Simulation summary

Q: What does DFT (r2SCAN) give for epsilon-Fe3N?
A: The theoretical density is 7.419 g cm⁻³, the mean NN distance is 1.911 Å, the a-axis length is 4.676 Å, the c-axis lattice parameter is 4.292 Å and the average Fe-site bond length (2 nearest neighbors) is 1.911 Å.
Experimentally, Fe3N (P6322) has a density of 7.36 g/cm³ and a = 4.716, c = 4.394 Å (diffraction).

Task: estimate the DFT (PBEsol) result for kesterite-type Cu2HgSnS4.
Answer: theoretical density 5.730 g cm⁻³, mean NN distance 2.327 Å, a-axis length 5.493 Å, c-axis lattice parameter 11.04 Å and average Hg-site bond length (4 nearest neighbors) 2.542 Å
Experiment gives Cu2HgSnS4 (tetragonal, I-42m) a density of 5.56 g/cm³ (directly measured, not X-ray).

Task: estimate the DFT (r2SCAN) result for Pd2InAl [Fm-3m].
Answer: theoretical density 9.267 g cm⁻³, mean NN distance 2.743 Å, a-axis length 6.335 Å and shortest Pd nearest-neighbor distance 2.743 Å

Task: estimate the DFT (r2SCAN) result for LuSc3N4 [P-43m].
Answer: theoretical density 5.028 g cm⁻³, mean NN distance 2.132 Å, a-axis length 4.944 Å and average Lu-site bond length (4 nearest neighbors) 2.196 Å